Compound & Symmetry & Case & Theory & Result & lab value \\
\hline
Hf1 Po1 & P6₃/mmc & - & r²SCAN & lattice constant a 3.759 Å; c 8.295 Å; mass per unit volume 12.68 g/cm3; mean nearest-neighbour (NN) spacing 3.002 Å; minimum nearest-neighbour distance 3.002 Å & a = 4.058, c = 6.717 Å (diffraction) \\
Al1 Mn3 Nb2(101̄0) & P6₃/mmc & d_slab = 12.5 Å & GGA-PBEsol & surface energy σ 3.11 J/m2 & - \\
Co1 Zr4 & Ibam & - & PET-OMat-S (machine-learned potential) & compression modulus 93 GPa & - \\
Ge3 La2 Zn6(101̄0) & P6̄2m & d_slab = 6.6 Å & r²SCAN & vacuum work function 3.24 eV & - \\
Y6P5As & C2/m & - & GGA-PBEsol & lowest optical-branch frequency at the BZ center (negative for an imaginary mode) 124.7 1/cm & - \\
C1 Hf4 N3 & C2/m & neutral Va_N (site 1 of 4), 48-site supercell & HSE06 & average DOS within approximately ±0.4 eV of the Fermi level 0.234 states/eV per atom & - \\
Al2 Ni1 O8 Pt1 & Pmmm & - & LDA & average DOS within approximately ±0.4 eV of the Fermi level 0.539 states/eV per atom & - \\
TaNb2Mo5 & I4/mmm & neutral H interstitial, 32-atom cell & vdW-DF2 & average DOS within approximately ±0.4 eV of the Fermi level 0.563 states/eV per atom & - \\